When ordered In$_{0.5}$Ga$_{0.5}$S (space group P$\bar{3}$m1) is calculated with r2SCAN+rVV10 (remark: without LO-TO splitting), the highest zone-center phonon is 332 cm⁻¹.

Experiment gives unstrained K3TaO8 (I-42m) a highest zone-centre phonon of 833 cm⁻¹ (powder, room-temperature Raman). We ran r2SCAN+D3(BJ)-ATM on K$_3$TaO$_8$ (potassium tantalum oxide) (space group I$\bar{4}$2m) (+1.5% biaxial strain parallel to (001)) (remark: without LO-TO splitting) and found that its highest zone-center phonon is 904 cm⁻¹.

We ran MACE-MPA-0 (machine-learned potential) on KBiZr$_2$Se$_6$ (potassium bismuth zirconium selenide) (space group P4/mmm) (remark: without LO-TO splitting) and found that its highest zone-center phonon is 229 cm⁻¹.

When intermetallic TiCo$_2$ (space group Fd$\bar{3}$m) (in the ZrCo$_2$ lattice) is calculated with PBEsol (remark: without LO-TO splitting), the highest zone-center phonon is 308 cm⁻¹.

When AgYSe2 (space group P3m1) is calculated with PBE (remark: without LO-TO splitting), the highest zone-center phonon is 201 cm⁻¹.

Measurements on Sn (beta-Sn, body-centred tetragonal, I41/amd) find a highest zone-centre phonon of 125.1 cm⁻¹ (300 K, Raman scattering). When Sn (space group P6$_3$/mmc) is calculated with LDA (remark: without LO-TO splitting), the highest zone-center phonon is 196 cm⁻¹.

We ran LDA on 2H-Au (remark: without LO-TO splitting) and found that its highest zone-center phonon is 154 cm⁻¹.

When Cs2CuBiI6 (space group P4/mmm) is calculated with PET-MAD-S 1.6 (machine-learned potential) (remark: without LO-TO splitting), the highest zone-center phonon is 118 cm⁻¹.

Experiment gives Ge0.25Si0.75 (diamond-type random alloy, Fd-3m) a highest zone-centre phonon of 502 cm⁻¹ (film, 300 K, Raman scattering). When ordered Ge$_{0.25}$Si$_{0.75}$ (space group Imm2) (+0.5% biaxial strain parallel to (010)) is calculated with GFN1-xTB (tight binding) (remark: without LO-TO splitting), the highest zone-center phonon is 430 cm⁻¹.

In experiments on FeS2 (Pa-3), the highest zone-centre phonon is 430 cm⁻¹ (pyrite, cubic, single crystal, 300 K, micro-Raman). We ran PET-OMat-S (machine-learned potential) on iron pyrite (FeS$_2$) (remark: without LO-TO splitting) and found that its highest zone-center phonon is 428 cm⁻¹.

We ran PBEsol on hexagonal close-packed Ta (remark: without LO-TO splitting) and found that its highest zone-center phonon is 191 cm⁻¹.

We ran PET-OMAD-S (machine-learned potential) on Sr$_6$CN$_2$Se (space group P4/mmm) (remark: without LO-TO splitting) and found that its highest zone-center phonon is 488 cm⁻¹.